YZr2N3 (I4/mmm) / phonons alone in r2SCAN, at 300 K / electron MFP at room temperature (r²SCAN, incl. SOC correction if any) 5.3 nm / phonon-limited electrical resistivity at room temperature (r2SCAN, including any spin-orbit correction) 22.69 micro-ohm cm
Cd1 O5 Se2 (C2/c, #15) / HSE06 / atomic volume 15.7 Å^3/atom [observed: volume 14.89 Å³/atom (298 K, diffraction)]
La2GeH2 (I4/mmm) / r2SCAN (remark: without scattering by electrons; metallic, and in good metals electrons carry most of the heat; the lattice part leaves out scattering by electrons, so may be too high) / lattice contribution to the thermal conductivity along a at room temperature (Boltzmann transport, r2SCAN functional) 3.73 W/mK / κ_lat,b (300 K, BTE, r2SCAN) 3.73 W/mK / c-axis lattice thermal conductivity at room temperature from the Boltzmann transport equation with r2SCAN 2.69 W/mK / isotopically pure average lattice thermal conductivity at room temperature (r2SCAN, BTE) 3.41 W/mK / LTC in the direction of easiest heat flow at room temperature from the phonon Boltzmann equation at the r2SCAN level 3.73 W/mK
(0 1 0) Ca1 La2 O12 Sr2 Zr3 surface (P1, #1) / r2SCAN / E_surf 1.21 J/m^2